Calculated properties

Crystal  Symmetry  System  experiment  Method  Calculated smallest direct band-gap energy E_g,dir [eV]
Bi₂O₅Sr₂  Pnma  based on the r2SCAN crystal structure  -  HISS  3.65
β-Ga₂O₃  C2/m  -  smallest direct gap = 4.9 eV (β, ARPES)  HSEsol  4.29
diaoyudaoite (Al₁₁NaO₁₇)  -  -  band gap = 6.0 eV (β-alumina)  HSEsol  6.54
RbBiGeS4  P21/c  on the r2SCAN+rVV10 structure  -  LC-ωPBE  7.28
BaPd(IO3)4  P1  on the r2SCAN structure  band gap = 1.97 eV (UV-vis diffuse reflectance)  PBE0  4.70
hexagonal GaInO₃  P6₃/mmc  based on the r2SCAN crystal structure  GaInO3 (β-Ga2O3 type, C2/m): band gap = 3.3 eV (approximate)  DD-r²SCANH with spin-orbit coupling  4.56
GeIn₂Na₂S₆  Cc  at the r2SCAN+rVV10 geometry  band gap = 3.17 eV (powder, 298 K, UV-vis diffuse reflectance)  r²SCAN0  4.34
I₅Nb  P1̄  at the r2SCAN+rVV10 geometry  -  evGW0  1.83